Computed values

As measured, SiC (F-43m) has a band gap of 2.4 eV (beta). With HSE, we obtain for zinc blende SiC a calculated band gap E_g of 2.26 eV.

Calculations on orthorhombic HoMn4Ni8 [Fmm2, no. 42] with GGA-PBE yield a formation energy of -0.13 eV per atom.

Calculations on Y2AsPO8 [I-4m2] with SevenNet-l3i5 (machine-learned potential) yield a formation energy of -2.69 eV per atom.

With PBE0@PBE, we obtain for WMoO6 [P21] a calculated smallest direct gap of 3.550 eV.

With SevenNet-0 (machine-learned potential), we obtain for monoclinic Ge2Sb2Te5 [Cm, no. 8] (+2.4% uniaxial strain along [010], other dimensions held) a ΔE vs. the undeformed cell of 5.238 meV per atom and a uniaxial stress (tension positive) of 2.084 GPa.

With GGA-PBEsol, we obtain for a two-dimensional (2D) nanosheet of BiInS3 (on the lattice of BiInSe3) (remark: doubtful) an IP of 6.32 eV.

With PET-OMat-S (machine-learned potential), we obtain for tetragonal TaNiSi2 [I4/mmm, no. 139] a formation energy of -0.18 eV per atom.

Measurements on unstrained HfS0.5Se1.5 (alloy, P-3m1) find a band gap of 1.35 eV (300 K, optical absorption edge). With HSE, we obtain for trigonal ordered HfS0.5Se1.5 [P3m1, no. 156] (-1% biaxial strain in the (0001) plane) a calculated band gap E_g of 0.79 eV.